Computed values

HSE06+D3 gives CuAuC8N6 (space group Cm) a theoretical E<sub>g</sub> of 4.33 eV.
optB88-vdW predicts that Cs3Ga3Sb2AsH3 (space group R3) has an electron effective mass of 0.04 m₀.
rVV10 predicts that Sc<sub>3</sub>VO<sub>4</sub>Br<sub>4</sub> (space group Fmm2) has a lowest Γ-point phonon frequency excluding acoustic modes (imaginary reported as negative) of 50.91 cm^-1.
HSE06 predicts that Ag2VPO6 (space group C2/m) (at 2 GPa) has a theoretical E<sub>g</sub> of 3.24 eV.
TASK predicts that RbIn<sub>2</sub>TlSe<sub>4</sub> (space group P-6m2) has an electron effective mass of 0.34 m₀.
r²SCAN predicts that 6H-silicon carbide ((10-10) in-plane biaxial strain of -1%) has an atomic volume of 10.2 Å^3/atom. In the lab, unstrained SiC (6-layer polytype, P63mc) shows a volume of 10.36 Å³/atom (diffraction).
PBEsol predicts that La<sub>2</sub>Ni<sub>2</sub>GeP (space group P-6m2) has a ρ(300 K) of 55.6 μΩ·cm.
evGW0@r²SCAN gives tetradymite Bi<sub>2</sub>Te<sub>2</sub>S (+1.12% [1-100]/[0001] shear strain) a theoretical E<sub>g</sub> of 0.74 eV. Experiment gives unstrained Bi2Te2S (R-3m) a band gap of 0.22 eV (polycrystal, from the Seebeck coefficient against temperature).